Simulation summary

With r2SCAN, we obtain for a two-dimensional (2D) nanosheet of PtHf$_2$Se$_4$Te$_2$ a theoretical maximum gap around the Fermi energy of 0.367 eV and a theoretical E$_{LUMO}$ − E$_{HOMO}$ of 0.367 eV.
With HSE06, we obtain for Hf2C (R-3m) a density of states within about 0.2 eV of the Fermi energy of 0.481 states/eV per atom and a ⟨v$_F$⟩ of 4.712 10⁵ m/s.
Calculations on the (11-20) face of GaAuS$_2$ (R-3m) (film thickness 7.2 Å) with r2SCAN+D3(BJ) yield a surface energy per unit area of 0.36 J/m².
Calculations on the (010) face of MgCaBa$_3$ (Cmcm) (film thickness 12.1 Å) with PBEsol yield a density of states within about 0.2 eV of the Fermi energy of 1.673 states/eV per atom.
With PBEsol, we obtain for the (010) face of ScY$_2$LaO$_6$ (Cm) (film thickness 7.4 Å) an E$_{vac}$ − E$_{VBM}$ of 4.48 eV.
With HSE06, we obtain for CdZnLi$_8$N$_4$ (P2/m) (remark: doubtful: it includes the strain energy of another functional's geometry) an E$_{mix}$ (ref. Li$_4$ZnN$_2$ and Li$_4$CdN$_2$, both R-3m) of 6.865 meV atom⁻¹.
Calculations on a neutral W vacancy (next to 8 Pt and 4 W) in WPt (Amm2) (36-atom cell, Pt-rich) with HSE06 (remark: doubtful: it includes the strain energy of another functional's geometry) yield a formation enthalpy of 2.97 eV.
With OFR2, we obtain for Ni-site Fe (Fe$_{Ni}$) in CdNi$_4$Yb (F-43m) (1 in every 16 substituted) (remark: 4f moments left out) a spin polarisation in the vicinity of the Fermi level of -17.46 % and a largest single-site spin moment (m$_{max}$) of 2.732 μ_B.
Calculations on a neutral Nb vacancy defect (Vac$_{Nb}$) (site 3 of 3) in PtNb$_7$ (R-3m) (32-atom host supercell) with r2SCAN yield an average outward relaxation of the first-neighbor shell around the defect of -0.070 Å and a maximum host-atom displacement Δr$_{max}$ of 0.125 Å.
Calculations on the (11-20) surface of Ga4BAs4Sb (R3m) (7.9 Å film) with PBEsol yield a surface energy per unit area of 0.45 J/m².
With PBEsol, we obtain for InCuPtHf (F-43m) a density of states within about 0.2 eV of the Fermi energy of 0.372 states/eV per atom, a ⟨v$_F$⟩ of 4.676 10⁵ m/s, a Voigt–Reuss–Hill shear modulus of 39.54 GPa, an E$_{Hill}$ of 109.8 GPa, an elastic constant C$_{11}$ of 181.8 GPa and an elastic constant C$_{12}$ of 156.3 GPa.
With PBEsol, we obtain for Cs2ClF (P4/mmm) a highest zone-center phonon frequency of the computed cell of 148.8 cm⁻¹.
Calculations on BaSeS (Cmcm) with rev-vdW-DF2 yield a harmonic average of the effective mass of holes over crystal directions of 0.552 m_e.
Calculations on a two-dimensional (2D) nanosheet of In$_2$ZnSe$_4$ (P3m1) (1-layer) with mTASK (remark: doubtful) yield an E$_{vac}$ − E$_F$ of 6.48 eV.
With r2SCAN+D3(BJ)-ATM, we obtain for Zr$_4$I$_4$Br$_3$Cl (P1) (remark: doubtful) an electron band mass of 0.90 m_e.
Calculations on D03 GaFe$_3$ (Fm-3m) with LDA (VWN) yield a largest single-site spin moment (m$_{max}$) of 2.359 μ_B. When GaFe3 (Fm-3m) is measured, the ordered moment is 1.5 μB (for Fe, 298 K, site A).
With HSE06, we obtain for Co$_3$Sc$_2$Ge (P6$_3$/mmc) a density of states within about 0.4 eV of the Fermi energy of 0.456 states/eV per atom.
Calculations on a sheet of AgCuS6 (C2/m) (2 layers) with HSE06+D3(BJ) yield a density of states within about 0.2 eV of the Fermi energy of 0.268 states/eV per atom.
Calculations on TaW2SnS8 (Cm) with LDA yield a density of states within about 0.4 eV of the Fermi energy of 0.314 states/eV per atom.
Calculations on ZrHfBa$_3$O$_7$ (Cmcm) with PBEsol (remark: doubtful) yield a harmonic average of the effective mass of holes over crystal directions of 1.426 m_e.
With SevenNet-0 (machine-learned potential), we obtain for a neutral Cd vacancy defect (Vac$_{Cd}$) in ZnCdO$_2$ (I-42d) (32-atom simulation cell, with respect to the elemental phases) a formation enthalpy of 4.25 eV.
Calculations on Cu substituting for Ta in M-YTaO4 (C2/c) (25% Cu) with HSE12s (remark: doubtful) yield a theoretical maximum gap around the Fermi energy of 2.593 eV. Experiment gives undoped YTaO4 (C2/c) a band gap of 5.0 eV (transmittance).
With HISS+SOC, we obtain for the (10-10) face of BiInSe$_2$ (R-3m) (film thickness 11.0 Å) a theoretical E$_g$^dir of 0.259 eV.
With HSE06, we obtain for the (10-10) face of Al$_3$ZnSc$_3$Si$_2$ (P-62m) (film thickness 17.4 Å) an E$_{vac}$ − E$_F$ of 3.29 eV.